First-principles data

HSE06 gives Bi2S3 (P31c) an a-axis lattice constant of 9.309 angstrom, a unit-cell edge length c of 7.130 angstrom, a density of 6.381 g/cm^3, a mean nearest-neighbour (NN) spacing of 2.550 angstrom, a shortest S–neighbor distance in the first coordination shell of 2.522 angstrom and a first-shell S bond distance (max.) of 2.921 angstrom. When Bi2S3 (orthorhombic, Pnma) is measured, the density is 6.78 g/cm³ (298 K). PBEsol gives Ni5Cu2Sn (I4/mmm, no. 139) an a-axis lattice constant of 3.690 angstrom, a unit-cell edge length c of 13.64 angstrom, a density of 9.643 g/cm^3 and a mean nearest-neighbour (NN) spacing of 2.477 angstrom. PBEsol predicts that CoNiFeCu (Pmm2, no. 25) (ε_biax = -1.5% in the (001) plane) has an a-axis lattice constant of 2.422 angstrom, a cell length b of 7.924 angstrom, a unit-cell edge length c of 4.431 angstrom, a density of 9.257 g/cm^3, a mean nearest-neighbour (NN) spacing of 2.418 angstrom and a shortest Cu–neighbor distance in the first coordination shell of 2.421 angstrom. HSE06 predicts that ordered K0.5Na0.5SrCl3 (R3, no. 146) has an a-axis lattice constant of 7.451 angstrom, a unit-cell edge length c of 19.75 angstrom, a density of 2.361 g/cm^3, a mean nearest-neighbour (NN) spacing of 2.894 angstrom, a shortest Cl–neighbor distance in the first coordination shell of 2.870 angstrom and a first-shell Cl bond distance (max.) of 3.249 angstrom. HSE06 gives Ca2LaAgSe4 (Cmmm) an a-axis lattice constant of 8.281 angstrom, a cell length b of 12.00 angstrom, a unit-cell edge length c of 4.284 angstrom, a density of 5.015 g/cm^3 and a mean nearest-neighbour (NN) spacing of 2.974 angstrom. r2SCAN gives MAX-phase Mo2GaC (-2.4% uniaxial strain parallel to [0001]) an a-axis lattice constant of 3.096 angstrom, a unit-cell edge length c of 12.76 angstrom, a density of 8.579 g/cm^3, a mean nearest-neighbour (NN) spacing of 2.269 angstrom, a shortest Ga–neighbor distance in the first coordination shell of 2.724 angstrom and a first-shell Ga bond distance (max.) of 3.096 angstrom. When unstrained Mo2GaC (P63/mmc) is measured, a = 3.01, c = 13.18 Å (powder) and the density is 8.79 g/cm³ (theoretical density from lattice parameters). r2SCAN gives B5Al3PSb7 (Pmm2) (-1.6% uniaxial strain along [100]) an a-axis lattice constant of 3.809 angstrom, a cell length b of 7.832 angstrom, a unit-cell edge length c of 11.25 angstrom, a density of 5.036 g/cm^3, a mean nearest-neighbour (NN) spacing of 2.302 angstrom and a shortest P–neighbor distance in the first coordination shell of 2.027 angstrom. r²SCAN+D3(BJ) predicts that C6H9N5Pd (P-1, no. 2) has an a-axis lattice constant of 6.730 angstrom, a cell length b of 7.240 angstrom, a unit-cell edge length c of 8.716 angstrom, a density of 2.124 g/cm^3, a mean nearest-neighbour (NN) spacing of 1.144 angstrom and a shortest H–neighbor distance in the first coordination shell of 1.016 angstrom. Experiment gives it a = 6.906, b = 7.371, c = 8.784 Å (150 K, X-ray diffraction, on the paper's own axes). HSE06 gives CsKTeSe (P3m1) (+2.4% uniaxial strain along [11-20]) an a-axis lattice constant of 5.578 angstrom, a unit-cell edge length c of 6.668 angstrom, a density of 3.443 g/cm^3, a mean nearest-neighbour (NN) spacing of 3.082 angstrom, a shortest Te–neighbor distance in the first coordination shell of 2.588 angstrom and a first-shell Te bond distance (max.) of 2.588 angstrom. r2SCAN predicts that Pb3CdSnTe5 (R3m, no. 160) (ε_biax = +0.8% in the (0001) plane) has an a-axis lattice constant of 4.570 angstrom, a unit-cell edge length c of 55.03 angstrom, a density of 7.459 g/cm^3, a mean nearest-neighbour (NN) spacing of 3.189 angstrom, a shortest Cd–neighbor distance in the first coordination shell of 3.100 angstrom and a first-shell Cd bond distance (max.) of 3.103 angstrom. r2SCAN predicts that CaRuPb2O6 (R-3, no. 148) (R-3 chemical order, 57% hetero-pairs) has an a-axis lattice constant of 5.936 angstrom, a unit-cell edge length c of 13.55 angstrom, a density of 7.852 g/cm^3 and a mean nearest-neighbour (NN) spacing of 2.075 angstrom. HSE06 predicts that ordered Ga0.6Al0.4P0.8Sb0.2 (Imm2, no. 44) has an a-axis lattice constant of 3.960 angstrom, a cell length b of 3.963 angstrom, a unit-cell edge length c of 28.01 angstrom, a density of 3.843 g/cm^3, a mean nearest-neighbour (NN) spacing of 2.407 angstrom and a shortest Ga–neighbor distance in the first coordination shell of 2.389 angstrom. r2SCAN predicts that LaNiRhSn2 (P4/nmm, no. 129) (ε_biax = -1.5% in the (001) plane) has an a-axis lattice constant of 4.386 angstrom, a unit-cell edge length c of 10.71 angstrom, a density of 8.668 g/cm^3, a mean nearest-neighbour (NN) spacing of 2.725 angstrom, a shortest Sn–neighbor distance in the first coordination shell of 2.535 angstrom and a first-shell Sn bond distance (max.) of 2.626 angstrom. r2SCAN predicts that ordered Sn0.5Si2.5C (Pmm2, no. 25) has an a-axis lattice constant of 2.729 angstrom, a cell length b of 8.305 angstrom, a unit-cell edge length c of 5.179 angstrom, a density of 4.005 g/cm^3, a mean nearest-neighbour (NN) spacing of 2.034 angstrom and a shortest C–neighbor distance in the first coordination shell of 1.612 angstrom. r2SCAN gives Sc3AlN4 (P2/m) (+1.5% biaxial strain in the (100) plane) an a-axis lattice constant of 5.382 angstrom, a cell length b of 3.163 angstrom, a unit-cell edge length c of 10.49 angstrom, a density of 4.120 g/cm^3, a mean nearest-neighbour (NN) spacing of 2.164 angstrom and a shortest N–neighbor distance in the first coordination shell of 2.099 angstrom. HSE06+D3 gives krypton (Fm-3m, no. 225) (at 2 gigapascals) an a-axis lattice constant of 5.338 angstrom, a density of 3.660 g/cm^3, a mean nearest-neighbour (NN) spacing of 3.774 angstrom, a shortest Kr–neighbor distance in the first coordination shell of 3.774 angstrom, a first-shell Kr bond distance (max.) of 3.774 angstrom and a dilatation ΔV/V of -30.29 %. In experiments on Kr (fcc, Fm-3m) at ambient pressure, a = 5.72 Å. In experiments on Kr (solid, Fm-3m) at ambient pressure, the density is 2.801 g/cm³ (solid at melting point). rVV10 predicts that ordered Hf0.8Zr0.2S1.6Te0.4 (P3m1, no. 156) has an a-axis lattice constant of 3.725 angstrom, a unit-cell edge length c of 30.42 angstrom, a density of 5.983 g/cm^3 and a mean nearest-neighbour (NN) spacing of 2.619 angstrom. HSE06 gives RaCaScSbO6 (F-43m) an a-axis lattice constant of 8.155 angstrom, a density of 6.476 g/cm^3 and a mean nearest-neighbour (NN) spacing of 2.174 angstrom. r2SCAN predicts that V6MoRu (P4/mmm, no. 123) has an a-axis lattice constant of 4.234 angstrom, a unit-cell edge length c of 6.022 angstrom, a density of 7.732 g/cm^3 and a mean nearest-neighbour (NN) spacing of 2.593 angstrom. r2SCAN predicts that La2Ni4CuSi3 (P-4m2, no. 115) has an a-axis lattice constant of 4.116 angstrom, a unit-cell edge length c of 9.489 angstrom, a density of 6.821 g/cm^3 and a mean nearest-neighbour (NN) spacing of 2.520 angstrom. r2SCAN gives MgCdAgInS4 (Cm, no. 8) an a-axis lattice constant of 15.01 angstrom, a cell length b of 4.097 angstrom, a unit-cell edge length c of 7.109 angstrom, a density of 4.172 g/cm^3, a mean nearest-neighbour (NN) spacing of 2.458 angstrom and an angle β between the conventional lattice vectors a and c of 117.4 degrees. r2SCAN predicts that MgIn7 (Fm-3m, no. 225) has an a-axis lattice constant of 9.315 angstrom, a density of 6.805 g/cm^3 and a mean nearest-neighbour (NN) spacing of 3.293 angstrom. r2SCAN gives Co2AlSi2 (P-3m1, no. 164) (ε_biax = -3% in the (0001) plane) an a-axis lattice constant of 3.775 angstrom, a unit-cell edge length c of 4.667 angstrom, a density of 5.796 g/cm^3, a mean nearest-neighbour (NN) spacing of 2.272 angstrom, a shortest Al–neighbor distance in the first coordination shell of 2.312 angstrom and a first-shell Al bond distance (max.) of 2.312 angstrom. rVV10 gives iron oxybromide (P2/c, no. 13) an a-axis lattice constant of 3.519 angstrom, a cell length b of 8.297 angstrom, a unit-cell edge length c of 5.050 angstrom, a density of 4.684 g/cm^3, a mean nearest-neighbour (NN) spacing of 2.128 angstrom and an angle β between the conventional lattice vectors a and c of 133.1 degrees.